crystal  space group  system  theory  remark  result  lab value
C₂N₄O₄S₃  C2/c  -  r²SCAN+D3(BJ)  -  unit cell dimension a 13.78 angstrom; lattice constant b 8.436 angstrom; length of lattice vector c 8.398 angstrom; ρ_calc 2.057 g/cm3; average nearest-neighbor distance 1.378 angstrom; lattice angle β of the conventional cell 127.4 deg  b = 8.436 Å (single crystal, 293 K, single-crystal X-ray diffraction, on the paper's own axes)
HgAg₂SiSTe₃  Cm  -  r2SCAN  -  unit cell dimension a 9.060 angstrom; lattice constant b 8.688 angstrom; length of lattice vector c 7.403 angstrom; ρ_calc 6.075 g/cm3; average nearest-neighbor distance 2.461 angstrom; lattice angle β of the conventional cell 126.3 deg  -
Cu₂SrSe₄  I4₁/a  -  r2SCAN  doubtful: two programs disagree under PBEsol  unit cell dimension a 7.753 angstrom  -
SnPbSTe  P2/m  -  r2SCAN  -  unit cell dimension a 7.537 angstrom; lattice constant b 4.371 angstrom; length of lattice vector c 7.576 angstrom; ρ_calc 6.857 g/cm3; average nearest-neighbor distance 3.028 angstrom; lattice angle β of the conventional cell 109.6 deg  -
Ag12In3Bi  Im-3m  -  r2SCAN  -  unit cell dimension a 8.461 angstrom; ρ_calc 10.13 g/cm3; average nearest-neighbor distance 2.947 angstrom; shortest In–X distance (X in the first shell) 2.940 angstrom; maximum distance from In to its first-shell neighbors 2.992 angstrom  -
PbB₂Te₄  I422  -  PBEsol  -  unit cell dimension a 7.851 angstrom; length of lattice vector c 6.009 angstrom; ρ_calc 6.627 g/cm3; average nearest-neighbor distance 2.432 angstrom  -
Ga₂CuHf  Cmcm  pressure: 8 GPa  r2SCAN  -  unit cell dimension a 3.921 angstrom; lattice constant b 9.668 angstrom; length of lattice vector c 6.249 angstrom; ρ_calc 10.70 g/cm3; average nearest-neighbor distance 2.539 angstrom; shortest Ga–X distance (X in the first shell) 2.464 angstrom  -
Ni₇Pd₂Fe₂Mn  Pmm2  (001) plane strained biaxially by -1.5%  PBEsol  -  unit cell dimension a 3.528 angstrom; lattice constant b 3.542 angstrom; length of lattice vector c 10.89 angstrom; ρ_calc 9.643 g/cm3; average nearest-neighbor distance 2.480 angstrom; shortest Pd–X distance (X in the first shell) 2.500 angstrom  -
C5H8Te3  C2/c  -  HSE06+D3  -  unit cell dimension a 11.90 angstrom; lattice constant b 8.662 angstrom; length of lattice vector c 9.932 angstrom; ρ_calc 2.972 g/cm3; average nearest-neighbor distance 1.328 angstrom; lattice angle β of the conventional cell 100.0 deg  -
KPH  P1  uniaxial [100] strain of -3%  PBEsol  -  unit cell dimension a 4.742 angstrom; lattice constant b 5.485 angstrom; length of lattice vector c 6.056 angstrom; ρ_calc 1.698 g/cm3; average nearest-neighbor distance 1.864 angstrom; shortest K–X distance (X in the first shell) 2.639 angstrom  -
Ta₂NiSe₆  C2/m  pressure: 0.5 GPa  r²SCAN+rVV10  -  unit cell dimension a 12.51 angstrom; lattice constant b 3.385 angstrom; length of lattice vector c 10.34 angstrom; ρ_calc 7.664 g/cm3; average nearest-neighbor distance 2.445 angstrom; shortest Ni–X distance (X in the first shell) 2.309 angstrom  -
SnAg₄  C2/m  (100) plane strained biaxially by +3.6%  r2SCAN  -  unit cell dimension a 9.430 angstrom; lattice constant b 4.406 angstrom; length of lattice vector c 6.776 angstrom; ρ_calc 9.762 g/cm3; average nearest-neighbor distance 2.876 angstrom; shortest Ag–X distance (X in the first shell) 2.868 angstrom  unstrained SnAg4 (Mg type (hP2), P63/mmc): density 10 g/cm³
MnS₆F₂  C2/m  (010) plane strained biaxially by -3.6%  r²SCAN+rVV10  -  unit cell dimension a 8.615 angstrom; lattice constant b 10.83 angstrom; length of lattice vector c 3.417 angstrom; ρ_calc 2.971 g/cm3; average nearest-neighbor distance 2.077 angstrom; shortest Mn–X distance (X in the first shell) 2.129 angstrom  -
Mo₃S₄Te₂  P3m1  (0001) plane strained biaxially by -1%  r²SCAN+D3(BJ)  -  unit cell dimension a 3.246 angstrom; length of lattice vector c 20.09 angstrom; ρ_calc 6.082 g/cm3; average nearest-neighbor distance 2.506 angstrom; shortest Mo–X distance (X in the first shell) 2.418 angstrom; maximum distance from Mo to its first-shell neighbors 2.681 angstrom  -
FeTa₂Si₂  P4/mbm  pressure: 6 GPa  r2SCAN  -  unit cell dimension a 5.842 angstrom; length of lattice vector c 4.030 angstrom; ρ_calc 11.44 g/cm3; average nearest-neighbor distance 2.381 angstrom; shortest Fe–X distance (X in the first shell) 2.250 angstrom; maximum distance from Fe to its first-shell neighbors 2.250 angstrom  -
C4H4I2  P-1  -  HSE06+D3  -  unit cell dimension a 4.636 angstrom; lattice constant b 5.848 angstrom; length of lattice vector c 13.08 angstrom; ρ_calc 2.894 g/cm3; average nearest-neighbor distance 1.281 angstrom  a = 4.408, b = 5.849, c = 12.965 Å (single crystal, 90 K, single-crystal X-ray diffraction, on the paper's own axes)
C2H7N3O2  P-1  -  r²SCAN+D3(BJ)  -  unit cell dimension a 4.254 angstrom; lattice constant b 6.268 angstrom; length of lattice vector c 8.423 angstrom; ρ_calc 1.630 g/cm3; average nearest-neighbor distance 1.126 angstrom  a = 4.345, b = 6.295, c = 8.543 Å (single crystal, 293 K, single-crystal X-ray diffraction, on the paper's own axes)
Fe₂CuInSe₄  I-42m  -  PBEsol  -  unit cell dimension a 5.629 angstrom; length of lattice vector c 11.22 angstrom; ρ_calc 5.658 g/cm3; average nearest-neighbor distance 2.407 angstrom  a = 5.769, c = 11.495 Å (powder X-ray diffraction)
MoW₂SiC₄  P3m1  (0001) plane strained biaxially by -3%  r2SCAN  -  unit cell dimension a 3.023 angstrom; length of lattice vector c 23.47 angstrom; ρ_calc 9.650 g/cm3; average nearest-neighbor distance 1.953 angstrom; shortest Si–X distance (X in the first shell) 1.842 angstrom; maximum distance from Si to its first-shell neighbors 1.931 angstrom  -
AgCuC₄N₆  Amm2  -  r²SCAN+rVV10  -  unit cell dimension a 31.75 angstrom; lattice constant b 3.363 angstrom; length of lattice vector c 5.815 angstrom; ρ_calc 3.247 g/cm3; average nearest-neighbor distance 1.314 angstrom  -
AlGa₂In₄P₇  R3m  uniaxial [1-100] strain of +0.5%  r2SCAN  -  unit cell dimension a 4.051 angstrom; length of lattice vector c 69.41 angstrom; ρ_calc 4.269 g/cm3; average nearest-neighbor distance 2.429 angstrom; shortest P–X distance (X in the first shell) 2.354 angstrom; maximum distance from P to its first-shell neighbors 2.561 angstrom  -
C₃₆H₃₂O₄  P-1  -  rVV10  -  unit cell dimension a 8.263 angstrom; lattice constant b 9.008 angstrom; length of lattice vector c 10.04 angstrom; ρ_calc 1.339 g/cm3; average nearest-neighbor distance 1.154 angstrom; shortest H–X distance (X in the first shell) 1.088 angstrom  a = 8.496, b = 9.22, c = 10.151 Å (single crystal, 293 K, single-crystal X-ray diffraction, on the paper's own axes)
CoTiSi  Pnma  uniaxial [100] strain of +1%  r2SCAN  -  unit cell dimension a 6.160 angstrom; lattice constant b 3.683 angstrom; length of lattice vector c 6.805 angstrom; ρ_calc 5.802 g/cm3; average nearest-neighbor distance 2.381 angstrom; shortest Ti–X distance (X in the first shell) 2.609 angstrom  CoTiSi (Pnma): a = 6.1 Å (powder, Guinier X-ray diffraction, on the paper's own axes)
ZnCuRhMg  Pmmm  -  r2SCAN  -  unit cell dimension a 3.530 angstrom; lattice constant b 3.934 angstrom; length of lattice vector c 3.948 angstrom; ρ_calc 7.758 g/cm3; average nearest-neighbor distance 2.643 angstrom  -